First-principles data

- Mo4InSe8 (space group F-43m): PET-OMat-S (machine-learned potential) bulk modulus B 69 GPa
- orthorhombic Cd₃HgSTe₃ (space group Imm2, orthorhombic): Stillinger-Weber (force field) bulk modulus B 47 GPa
- orthorhombic ordered Ta₀.₅Nb₀.₅C (space group Pmm2, orthorhombic): DFT-PBEsol bulk modulus B 299 GPa
- monoclinic PdPt₃O₃Te (space group Pm, monoclinic): MACE-MPA-0 (machine-learned potential) (remark: doubtful: it relaxed to a cell whose proportions differ from the given one's by over 8%) bulk modulus B 71 GPa
- δ-NbN, at the lattice parameters of ZrN: DFT-PBEsol bulk modulus B 190 GPa; vs measured: unstrained NbN (Fm-3m): bulk modulus = 292 GPa (single crystal, from measured single-crystal elastic constants)
- rhombohedral ordered Al₀.₈Ga₀.₂N (space group R3̄m, rhombohedral): PET-MAD-S 1.6 (machine-learned potential) bulk modulus B 242 GPa
- monoclinic Hf₃Zr₂C₄N (space group Cm, monoclinic): PET-OMat-S (machine-learned potential) bulk modulus B 233 GPa
- tetragonal FeCo₂Ni (space group P4/mmm, tetragonal): EAM (force field) bulk modulus B 161 GPa
- ZnSe (space group P63mc), on the lattice of ZnS: DFT-PBE bulk modulus B 109 GPa; vs measured: unstrained ZnSe (zincblende, F-43m): bulk modulus = 62.4 GPa
- rhombohedral ordered Sr₀.₅Ca₀.₅ (space group R3̄m, rhombohedral): DFT-PBEsol bulk modulus B 14 GPa
- trigonal GeHfCSn (space group P3m1, trigonal): PET-OMAD-S (machine-learned potential) bulk modulus B 99 GPa
- ilmenite-type ZnGeO3 (space group R-3): rigid-ion Morse (force field) bulk modulus B 192 GPa
- trigonal ordered GaP₀.₅As₀.₅ (space group P3m1, trigonal): DFT-PBEsol bulk modulus B 77 GPa
- orthorhombic ThWB₄ (space group Cmmm, orthorhombic): DFT-PBEsol bulk modulus B 245 GPa
- trigonal SnSi₂Ge₃ (space group P3m1, trigonal): revPBE bulk modulus B 58 GPa
- rhombohedral MgZnGe₂O₆ (space group R3, rhombohedral): rigid-ion Morse (force field) bulk modulus B 189 GPa